zinc-blende gallium phosphide by r2SCANh => high-frequency dielectric constant 8.89 [measured: electronic permittivity 9.04 (300 K)]
delafossite copper aluminum oxide (space group R-3m, rhombohedral) by HSEsol => high-frequency dielectric constant 4.64 [measured: electronic permittivity 3.6 (single crystal, along c, refractive index from interference fringes)]
monoclinic gallium telluride (space group C2/m, monoclinic) by r2SCAN+D3 => high-frequency dielectric constant 8.58 [measured: electronic permittivity 6.2]
Ca4PrO(BO3)3 (praseodymium calcium oxyborate) (space group Cm, monoclinic) by RPBE => high-frequency dielectric constant 3.15